DFT results

SiO2 (I41/amd) | GGA-PBE | calculated min. direct gap: 6.420 eV; vs measured: SiO2 (P42/mnm): optical gap 8.75 eV (single crystal, 290 K, optical absorption threshold)
orthorhombic MgHfTiO5 (Amm2), -3% biaxial strain in the (100) plane | PBE0+D3(BJ) | calculated min. direct gap: 5.815 eV
trigonal Ga4SeS3 (P3m1) | LDA | calculated min. direct gap: 1.341 eV
Sr2CaZr2O7 (I4mm), on the lattice of Sr2CaTi2O7 | vdW-DF-cx | calculated min. direct gap: 3.331 eV
PtSSe, sheet, +3% biaxial strain in its plane | GGA-PBE | calculated min. direct gap: 1.413 eV
monoclinic ZrTiO4 (zirconium titanate) (Cm) | LDA | calculated min. direct gap: 2.900 eV; vs measured: ZrTiO4 (alloy, Pbcn): band gap 3.65 eV (diffuse reflectance at room temperature)
trigonal Ba2CaTi3O9 (P-3m1) | HSE06 | calculated min. direct gap: 3.450 eV
zinc-blende CdS (F-43m) | GW (G₀W₀@PBE) | calculated min. direct gap: 1.951 eV; vs measured: band gap 2.42 eV (sphalerite, 298 K)
cubic CsPbBr3 (Pm-3m) | GW (G₀W₀@PBEsol) | calculated min. direct gap: 2.599 eV
rhombohedral Sr2NBr (strontium nitride bromide) (R-3m) | HSE06@PBE | calculated min. direct gap: 3.064 eV
2H-gallium(II) sulfide, +1.5% uniaxial strain along [1-100], other dimensions held | LDA (VWN) | calculated min. direct gap: 1.260 eV; vs measured: unstrained GaS (hexagonal, P63/mmc): smallest direct gap 3.05 eV
orthorhombic CdMg3S2Te2 (Cmm2) | HSE06@PBE | calculated min. direct gap: 2.161 eV
rhombohedral CdCl2 (cadmium chloride) (R-3m) | r²SCAN+D3(BJ)-ATM | calculated min. direct gap: 4.367 eV; vs measured: band gap 6.4 eV (single crystal, near-normal-incidence reflectance)
rhombohedral CdBe4S3Se2 (R3m) | HSE03 | calculated min. direct gap: 2.928 eV
cubic AlN (aluminum nitride) (F-43m), on the lattice of GaN | HSE06 | calculated min. direct gap: 4.422 eV; vs measured: AlN (F-43m): smallest direct gap 5.93 eV (film, spectroscopic ellipsometry)
rhombohedral In2AlGaO6 (R3), +1% biaxial strain in the (0001) plane | GLLB-SC | calculated min. direct gap: 4.182 eV